Task: estimate the r²SCAN result for Al2 C2 Ta1 Ti3 in P3m1.
Answer: volume per atom 14 Å3/atom

Task: estimate the WC result for Al1 Cu2 Ga1 S1 Se3 in P1.
Answer: directionally averaged hole effective mass (harmonic mean) 0.291 m_e

Q: What does PET-OMat-S (machine-learned potential) give for Al3 Pt2 in P6_3/mmc (P = 9 GPa)?
A: The volume per atom is 16 Å3/atom.

Task: estimate the GGA-PBEsol result for B1 Fe1 Y1 in P4/nmm.
Answer: elastic stiffness coefficient c13 50.04 GPa, elastic stiffness coefficient c33 97.83 GPa, elastic stiffness coefficient c44 44.51 GPa, maximum atom-resolved spin moment 0.755 Bohr magnetons, magnetocrystalline anisotropy energy (positive for an easy axis) 0.033 meV/atom and magnetocrystalline anisotropy energy per unit volume (positive values favor an easy axis) 0.337 MJ/m³

Q: What does rigid-ion Morse (force field) give for orthorhombic CaTiO3?
A: The volume per atom is 11 Å3/atom.
When it is measured, the volume is 11.17 Å³/atom (298 K, diffraction).

Q: What does HSE06+D3 give for C16H24I4CuN2 in C2 (remark: doubtful)?
A: The directionally averaged hole effective mass (harmonic mean) is 4.445 m_e.

Task: estimate the GGA-PBEsol result for Cu1 Hf1 La3 S7 in P6_3.
Answer: volumetric mass density 5.413 g/cm³, mean distance to the closest neighbouring atom 2.440 Å, cell length a 10.20 Å, c 6.014 Å and average distance from the Hf site to its 4 nearest neighbors 2.367 Å

Task: estimate the r²SCAN result for Be1 Cu1 Hg1 S3 in Imm2.
Answer: enthalpy of formation -0.5 eV per atom

Q: What does GGA-PBEsol give for Cu2 In3 Ni1 in P3m1 (in the unit cell of NiAg2In3)?
A: The mean distance to the closest neighbouring atom is 2.662 Å and the average distance from the Cu site to its 12 nearest neighbors is 2.935 Å.

Q: What does vdW-DF2 give for C10H18Br2N4S2Sn in P-1 (uniaxial strain ε = +1.2% along [010]) (remark: doubtful: the cells may differ in a second way, such as a distortion that only some of them made, so their differences needn't come from the stated change)?
A: The directionally averaged hole effective mass (harmonic mean) is 4.302 m_e.

Task: estimate the rev-vdW-DF2 result for Au1 Ga1 Se2 in Ibam.
Answer: volume per atom 23 Å3/atom

Task: estimate the HSE result for Ge3 Sc5 in P6_3/mcm (uniaxial strain ε = +0.8% along [1-100]).
Answer: computed E_gap 0.0 eV